{"compound": "trigonal Tc3RuO", "space_group": "P-3m1", "method": "r2SCAN meta-GGA", "volume [Å³ per atom]": 13}
{"compound": "β-sodium trioxovanadate(V)", "space_group": "Pnma", "method": "r²SCAN+rVV10", "volume [Å³ per atom]": 13, "measured": "volume = 13.85 Å³/atom (diffraction)"}
{"compound": "rhombohedral Co2RuO6", "space_group": "R-3", "method": "r²SCAN+rVV10", "volume [Å³ per atom]": 10}
{"compound": "orthorhombic Ag2Si3O7", "space_group": "Cmc21", "method": "r2SCAN meta-GGA", "volume [Å³ per atom]": 14}